compound & space group & system & functional & computed band gap [eV] & experiment \\
\hline
(001) orthorhombic cobalt tungsten phosphide CoWP surface & Pnma, no. 62 & 6.7 Å thin film & r2SCAN+SOC & 0.00 & - \\
TiWS$_{2}$Se$_{2}$ & - & ultrathin sheet & r2SCAN & 0.00 & - \\
rhombohedral bismuth sulfide Bi$_{2}$S$_{3}$ & R-3m, no. 166 & ultrathin sheet, 2-layer & r2SCAN+rVV10 & 1.10 & bulk Bi2S3 (Pnma): band gap = 1.3 eV (direct) \\
(10-10) hexagonal hafnium silicide HfSi surface & P6$_{3}$/mmc, no. 194 & 12.9 Å thin film & WC & 0.00 & - \\
orthorhombic BaSiO$_{3}$ & P2$_{1}$2$_{1}$2$_{1}$, no. 19 & - & r2SCAN0 & 7.56 & - \\
rhombohedral Fe-Pt-Ni compound FePt$_{2}$Ni & R3m, no. 160 & - & PBEsol & 0.00 & - \\
(10-10) trigonal magnesium zinc oxide Mg$_{2}$ZnO$_{3}$ surface & P-3m1, no. 164 & 5.2 Å thin film & HSE06 & 2.72 & - \\
CrSiTe3 & R-3 & sheet, 1 layer & HSE06 & 1.00 & bulk CrSiTe3 (layered rhombohedral R-3): band gap = 0.4 eV (single crystal, 300 K, UV-visible absorption) \\